We ran SevenNet-0 (machine-learned potential) on ReTiGe [#189] (remark: without LO-TO splitting) and found that its highest optical phonon frequency at Γ is 263 cm-1. When Sr₃AsCl₃ [#221] (at the lattice parameters of Sr₃PCl₃) is calculated with PBEsol (remark: without LO-TO splitting), the highest optical phonon frequency at Γ is 190 cm-1. We ran LDA on Zn₂STe [#156] (biaxially strained by -2.25% in the (112̄0) plane, cell otherwise fixed) (remark: without LO-TO splitting) and found that its highest optical phonon frequency at Γ is 335 cm-1. When Hf₂N₂S [#194] is calculated with r2SCAN (remark: without LO-TO splitting), the highest optical phonon frequency at Γ is 644 cm-1. When germanium carbide [#194] (under 0.5 GPa) is calculated with rev-vdW-DF2 (remark: without LO-TO splitting), the highest optical phonon frequency at Γ is 845 cm-1. When GaBP₂ [#115] (at the lattice parameters of AlBP₂) is calculated with PBEsol (remark: without LO-TO splitting), the highest optical phonon frequency at Γ is 665 cm-1. When GaInPSb [#160] (+0.75% biaxial strain parallel to (0001)) is calculated with PBEsol (remark: without LO-TO splitting), the highest optical phonon frequency at Γ is 328 cm-1. We ran MACE-MPA-0 (machine-learned potential) on rutile tin(IV) oxide [#136] ([001] axis strained by +1.6%, remaining dimensions unchanged) (remark: without LO-TO splitting) and found that its highest optical phonon frequency at Γ is 691 cm-1. In the lab, unstrained SnO2 (rutile, P42/mnm) shows a highest zone-centre phonon of 777 cm⁻¹ (single crystal, B2g mode). When hafnium(IV) telluride [#164] (uniaxial strain ε = +1.2% along [0001]) is calculated with PBE+D3(BJ) (remark: without LO-TO splitting), the highest optical phonon frequency at Γ is 184 cm-1. We ran PBEsol on trilithium nitride [#191] (+1% biaxial strain parallel to (0001)) (remark: without LO-TO splitting) and found that its highest optical phonon frequency at Γ is 692 cm-1. We ran SevenNet-0 (machine-learned potential) on Zr₂PbSrO₆ [#121] (remark: without LO-TO splitting) and found that its highest optical phonon frequency at Γ is 766 cm-1. When rock-salt calcium monoselenide [#225] is calculated with revPBE (remark: without LO-TO splitting), the highest optical phonon frequency at Γ is 160 cm-1. In experiments on CaSe (Fm-3m), the highest zone-centre phonon is 168 cm⁻¹ (single crystal, infrared reflection).